## ilmenite-type MgGeO₃ (R3̄), (112̄0) surface plane, 7.4 Å slab
HSE06@PBE results
E_vac − E_VBM: 8.39 eV

## Pb5Sn3Se8 (P2/m), neutral Se vacancy (site 3 of 5), 32-atom cell
HSEsol results
remark: doubtful
total magnetization of the cell: 0.000 μB

## monoclinic Ti₃GeO₈ (Pm), neutral missing O atom (site 4 of 8), 24-atom supercell, referenced to the pure elements
GGA-PBEsol results
formation energy: 3.95 eV

## tetragonal ScZn₂ (I4₁/amd), (001) surface plane, 17.7 Å slab
GGA-PBE results
calculated band gap: 0.00 eV

## Mg5Se2Te3 (C2/m), (100) surface, 18.3 Å film
GGA-PBEsol results
E_vac − E_VBM: 5.22 eV

## cubic Se₃S (Im3̄m)
PBEsol+D3(BJ) results
calculated band gap: 0.00 eV

## trigonal InAl₂P₂As (P3m1), (112̄0) surface plane, 8.0 Å slab
r²SCAN results
remark: doubtful: it includes the strain energy of another functional's geometry
surface formation energy: 0.81 J/m^2

## triclinic K₂WO₄ (P1̄)
r²SCAN results
lattice parameter a: 6.094 Å
unit cell dimension b: 6.906 Å
lattice constant c: 7.540 Å

## Mg6Zn6S5ClSe6 (Cm), far pair
r²SCAN+D3(BJ)-ATM results
remark: doubtful
pair interaction energy (negative = attractive): 0.190 eV

## ZnO, (101̄0)-oriented slab, ~8 Å thick, outermost O replaced by Se
GGA-PBEsol results
near-Fermi-level density of states (DOS, window half-width ≈ 0.2 eV): 0.141 states/eV per atom

## orthorhombic OsB2 (Pmmn)
r²SCAN results
near-Fermi-level density of states (DOS, window half-width ≈ 0.4 eV): 0.201 states/eV per atom

## monoclinic Nb₂W₂MoS₁₀ (Cm)
r²SCAN+D3(BJ) results
avg. interlayer spacing: 6.029 Å

## chalcopyrite AgGaS₂ (I4̄2d)
GGA-PBEsol results
lattice parameter a: 5.667 Å
lattice constant c: 10.57 Å
expt.: a = 5.757, c = 10.304 Å (X-ray diffraction)

## corundum-type Ti2O3 (R-3c), (0001) surface, 9.3 Å film
GGA-PBEsol results
mean distance to the closest neighbouring atom: 1.930 Å
distance between the top and bottom atomic planes of the slab: 7.925 Å
shortest interatomic distance: 1.823 Å

## rhombohedral CdTl₄As₄Se (R3m)
GGA-PBE results
calculated band gap: 0.00 eV

## monoclinic Ag₂As₂S₃Se₃ (Cm)
r²SCAN results
remark: doubtful
electron effective mass m*: 0.17 m0

## rhombohedral Al₂NP (R3m), neutral missing Al atom (4-fold site), 28-atom supercell
GGA-PBE results
calculated largest spacing between adjacent energy levels near the Fermi level: 0.217 eV
calculated gap between the highest occupied and lowest unoccupied levels: 0.000 eV

## BiSbSe2Te (R3m), sheet, 2 layers
PBE+D3(BJ) results
electron affinity χ: 4.72 eV

## rhombohedral W₄Mo (R3̄m)
PET-OMat-S (machine-learned potential) results
E_form: -0.01 eV/atom

## FeB₄, (010)-oriented slab, ~8 Å thick, outermost B replaced by C
GGA-PBE results
remark: doubtful
WF: 5.67 eV

## NiCu (P-6m2)
DFT-LDA results
remark: doubtful
near-Fermi-level density of states (DOS, window half-width ≈ 0.2 eV): 0.817 states/eV per atom

## monoclinic In₃Al₂P₃As₂ (Cm)
PET-MAD-S 1.6 (machine-learned potential) results
E_form: -0.49 eV/atom

## TiTaV2O8 (P2/m)
PET-OMat-S (machine-learned potential) results
remark: doubtful: the cell and its end members may not have kept one structure
mixing enthalpy with respect to P2/m TiV₃O₈ and P2/m TiTa₃O₈: -93.92 meV atom⁻¹

## tetragonal BaSrO₂ (P4/mmm), Y incorporated on the Ba sublattice, 1 of 8 replaced
GGA-PBE results
remark: doubtful: the moment doesn't fit the electron count, so bands are partly filled on this k-mesh
total magnetization of the cell: 0.778 μB
largest on-site spin moment: 0.038 μB

## tetragonal Na₂ZnHgAs₂ (P4̄m2)
GGA-PBEsol results
mixing enthalpy with respect to P4/nmm NaZnAs and P4/nmm NaHgAs: 28.73 meV atom⁻¹

## InP, (110)-oriented slab, ~8 Å thick, outermost P replaced by N
GGA-PBEsol results
calculated min. direct gap: 0.323 eV

## WMoSe₄, Sb incorporated on the W sublattice in a sheet, 1 of 6 replaced
PET-OMat-S (machine-learned potential) results
substitutional energy: 3.58 eV

## trigonal HfSn₂S₅Se (P3m1)
HSE06@PBE results
calculated largest spacing between adjacent energy levels near the Fermi level: 1.505 eV
calculated gap between the highest occupied and lowest unoccupied levels: 1.505 eV

## tetragonal RbTlO (P4/nmm), N incorporated on the O sublattice, 1 of 8 replaced
rSCAN results
largest on-site spin moment: 0.586 μB

## cubic MnFePdSi (F4̄3m), Pt incorporated on the Pd sublattice, doped with 25% platinum
GGA-PBEsol results
lattice parameter a: 5.816 Å
average nearest-neighbor distance at the 8-coordinate dopant site: 2.526 Å
relative change in volume per atom: 0.323 %

## monoclinic Na₂Be₂O₃ (P2₁/c), (001) surface plane, 9.8 Å slab
r²SCAN results
mean distance to the closest neighbouring atom: 1.774 Å
distance between the top and bottom atomic planes of the slab: 8.993 Å
shortest interatomic distance: 1.521 Å

## PdTa2S6, sheet
DFT-LDA results
remark: doubtful
near-Fermi-level density of states (DOS, window half-width ≈ 0.4 eV): 0.124 states/eV per atom